According to rVV10, Mo4 S2 Se3 Te3 (#156) has a formation energy from the elements of -0.49 eV atom⁻¹. At the MS2 level, Ga6 Li1 Pd1 (#123) shows a volume of 17.9 Å³/atom. According to PET-MAD-S 1.6 (machine-learned potential), As1 K6 Nb1 Se8 (#146) has a volume of 32.1 Å³/atom. At the PET-OMat-S (machine-learned potential) level, Rh5Ni3 (Cmm2) shows a formation energy from the elements of 0.04 eV atom⁻¹. According to DFT-LDA, Ni3 Pt1 Zn4 (#146) has a density of electronic states g(E) within roughly 0.2 eV on either side of the Fermi level of 0.492 states/eV per atom. At the r²SCAN level, a 2D form of ordered W0.5Mo0.5S2 (remark: without LO-TO splitting) shows an ω_max(Γ) of 456 1/cm. At the GGA-PBEsol level, Al10 Fe1 Ta1 (#149) shows a formation energy from the elements of -0.15 eV atom⁻¹. According to GGA-PBE, Hg6 S3 Se2 Te1 (#156) (remark: doubtful) has a unit-cell parameter c of 21.57 Å. At the r²SCAN level, ordered Sn0.5Ge0.5Te (#8) (remark: doubtful: it includes the strain energy of another functional's geometry) shows a formation energy from the elements of -0.12 eV atom⁻¹. According to GGA-PBE, Cu1 Hf2 Ni1 (#38) (ε_biax = -0.5% in the (001) plane) has a theoretical energy gap of 0.00 eV. At the SCAN level, Cr1 Nb3 S6 (#182) (alternating spin-up and spin-down (0001) planes) shows a theoretical energy gap of 0.00 eV. At the r²SCAN level, TaNbN2 (C2/m) shows a lattice parameter a of 10.34 Å, a b of 3.106 Å, a unit-cell parameter c of 5.452 Å, a mass per unit volume of 11.59 g/cc, a mean nearest-neighbour distance of 2.140 Å and a conventional-cell β of 98.61 deg. According to WC, Ba2 O6 Ti1 Zr1 (#123) (uniaxially strained by +1.6% along [110]) has a theoretical direct band gap of 1.941 eV. According to DFT-LDA, CuYCl4 (P2/m) (remark: doubtful) has a CBM effective mass of 1.46 mₑ. At the PET-MAD-S 1.6 (machine-learned potential) level, 9R Li (uniaxially strained by -1% along [0001]) shows a lowest zone-center optical phonon frequency (negative if imaginary) of 116.1 1/cm. According to GGA-PBEsol, MoSi4C5 (P3m1) (-1.5% uniaxial strain along [0001]) has an average transverse strain of 0.240 %. At the PBE+U level, Cr1 Mn1 O8 V2 (#12) shows a net spin moment of 0.58 μB/atom. At the rVV10 level, Hf1 Pt1 Si1 (#216) shows a CBM effective mass of 1.05 mₑ. At the GGA-PBE level, As2 K1 Mn2 (#139) (remark: not the ground state) shows a density of electronic states g(E) within roughly 0.2 eV on either side of the Fermi level of 0.650 states/eV per atom, a spin polarisation of the electronic states near the Fermi level of -55.52 % and a maximum spin magnetic moment on a single atom of 1.959 Bohr magnetons. As measured, PbSnO3 (Fd-3m) at ambient pressure has a band gap of 2.8 eV (powder, UV-vis diffuse reflectance). According to GW (G₀W₀@PBE), cubic perovskite PbSnO3 (Pm-3m) (at 6 GPa) has a theoretical direct band gap of 3.914 eV. Measurements on Bi4 Pb1 Te7 (P-3m1) find a band gap of 0.2 eV. According to GLLB-SC, Bi4 Pb1 Te7 (#164) has a theoretical energy gap of 0.77 eV. In experiments on O2 Sn1 (rutile (cassiterite), P42/mnm), the highest zone-centre phonon is 773 cm⁻¹ (Raman). At the revPBE level, O2 Sn1 (#137) (remark: without LO-TO splitting) shows an ω_max(Γ) of 672 1/cm. At the GGA-PBEsol level, Al2 O6 Pb1 Zr1 (#121) (under 10 GPa) shows a theoretical energy gap of 1.75 eV. According to r²SCAN, S5 Ta2 (#55) has a mass per unit volume of 4.689 g/cc, a mean nearest-neighbour distance of 2.293 Å, a lattice parameter a of 6.048 Å, a b of 15.40 Å, a unit-cell parameter c of 3.971 Å and a minimum distance from Ta to any other atom of 2.253 Å.